Simulation summary

(001)-oriented cubic Cr surface (space group Im-3m, no. 229), slab thickness = 4.2 Å; vdW-DF2 (remark: doubtful); computed band-gap energy: 0.00 eV; vs measured: bulk Cr (Im-3m): band gap = 0 eV (a metal, no gap)
(001)-oriented fcc Pt surface, slab thickness = 6.0 Å; DFT (PBE); electron work function: 5.67 eV; vs measured: Pt (Fm-3m): work function = 5.65 eV (photoelectric effect and contact potential difference)